DFT results

Q: What does PBEsol give for Nd3B2N4 (Immm)?
A: The atomic volume is 13 Å³/atom.

Task: estimate the HSE06 result for Zn3V2O8 (Cmce).
Answer: calculated band-gap energy 4.5 eV
When it is measured, the band gap is 2.96 eV (powder, UV-vis absorption edge with integrating sphere).